Computed values

monoclinic intermetallic Ta2W3Ni (C2) (P = 8 GPa) was studied in HSE06, where its volume per atom equals 15.5 Å³/atom.
TiP2O6F2 (P-3m1) was studied in rev-vdW-DF2, where its volume per atom equals 12.8 Å³/atom.
CuWO3F2 (P21/m) was studied in r²SCAN, where its volume per atom equals 12.7 Å³/atom.
Within PBEsol, hexagonal niobium indium aluminum carbide Nb4InAlC2 (P-6m2) is found to have a volume per atom of 14.9 Å³/atom.
trigonal ordered Hf0.5Ti2.5C2 (P3m1) was studied in r2SCAN+SOC, where its volume per atom equals 12.8 Å³/atom.
orthorhombic intermetallic Fe3Co (Immm) ((010) plane strained biaxially by +1.5%) was studied in r²SCAN, where its volume per atom equals 11.7 Å³/atom.
rhombohedral In4N2PSb (R3m) was studied in r2SCAN+rVV10, where its volume per atom equals 21.7 Å³/atom.
Within r²SCAN, rhombohedral intermetallic Co5In2Ni (R3m) ((10-10) plane strained biaxially by +2%) is found to have a volume per atom of 13.9 Å³/atom.
Cu2HgGeSeTe3 (Cm) (-1.2% biaxial strain in the (001) plane) was studied in CHGNet 0.3.0 (machine-learned potential), where its volume per atom equals 27.9 Å³/atom.
tetragonal scandium silver arsenide ScAg5As (P4/mmm) ((001) plane strained biaxially by -1%) was studied in PBEsol, where its volume per atom equals 18.5 Å³/atom.
ZrPtAu7 (Imm2) was studied in SevenNet-0 (machine-learned potential), where its volume per atom equals 18.1 Å³/atom.
tetragonal Br4MoO (I4) was studied in rev-vdW-DF2, where its volume per atom equals 25.7 Å³/atom.
Within r²SCAN, TiWCo5Pt (Pmm2) is found to have a volume per atom of 11.9 Å³/atom.
Within HSEsol, D022 tantalum trialuminide is found to have a volume per atom of 15.4 Å³/atom. Measurements on TaAl3 (I4/mmm) find a volume of 15.75 Å³/atom (293 K, diffraction).
orthorhombic lead zinc oxide PbZn2O3 (Immm) (P = 10 GPa) was studied in HSE06, where its volume per atom equals 11.8 Å³/atom.
Within PBEsol, cubic magnesium aluminum bromide MgAlBr6 (Fm-3m) is found to have a volume per atom of 33.3 Å³/atom.
Within LDA, tetragonal barium iron oxide Ba2FeO5 (I4mm) (spin-parallel state) is found to have a volume per atom of 15.2 Å³/atom.
Within SevenNet-l3i5+D3(BJ) (machine-learned potential), cubic ordered HgS0.25Te0.75 (P-43m) ((001) plane strained biaxially by +0.75%) is found to have a volume per atom of 32.9 Å³/atom.
Within LDA, ZrMn4In (F-43m) (spins parallel) (remark: doubtful) is found to have a volume per atom of 13.1 Å³/atom.
Within PET-OMAD-S (machine-learned potential), cubic intermetallic MgZrCu4 (F-43m) is found to have a volume per atom of 14.1 Å³/atom.
Within MACE-MPA-0 (machine-learned potential), tetragonal CSi5Sn2 (I-4) ((001) plane strained biaxially by +1.2%) is found to have a volume per atom of 20.6 Å³/atom.
Within LDA, hexagonal ordered Si0.5Sn0.5 (P63mc) is found to have a volume per atom of 26.6 Å³/atom.
orthorhombic calcium lead tin oxide CaPbSn2O6 (Pmm2) was studied in r²SCAN, where its volume per atom equals 13.5 Å³/atom.
trigonal manganese oxide Mn6O (P-31m) (uniaxial [11-20] strain of -0.75%) was studied in CHGNet 0.3.0 (machine-learned potential) (remark: doubtful: it relaxed to a cell whose proportions differ from the given one's by over 8%), where its volume per atom equals 10.3 Å³/atom.
tetragonal intermetallic CoPd2Ni9 (I4/mmm) (I4/mmm-type order, 67% pairs of dissimilar atoms) was studied in EAM (force field), where its volume per atom equals 11.7 Å³/atom.
Within TM, K2NiF4-type dicalcium silicate (I4/mmm) is found to have a volume per atom of 10.7 Å³/atom. As measured, Ca2SiO4 (P21/c) has a volume of 12.32 Å³/atom (diffraction).
monoclinic Al2Cl2SSe (Pm) (uniaxial [010] strain of +2.4%) was studied in HSE06+D3, where its volume per atom equals 25.7 Å³/atom.
rhombohedral Al7As2P5 (R3m) was studied in PBEsol, where its volume per atom equals 21.1 Å³/atom.
tetragonal intermetallic Pt4In3Sn (I4/mmm) was studied in HSE06, where its volume per atom equals 17.8 Å³/atom.
Within optPBE-vdW, orthorhombic intermetallic Nb2Ni (Cmmm) (Amm2 ordered phase) is found to have a volume per atom of 15.8 Å³/atom.
Within MACE-MPA-0 (machine-learned potential), tetragonal intermetallic Sc3ZrNi2 (P4/mmm) is found to have a volume per atom of 18.2 Å³/atom.
hexagonal AgBiC2Zr4 (P-6m2) was studied in PBEsol, where its volume per atom equals 17.5 Å³/atom.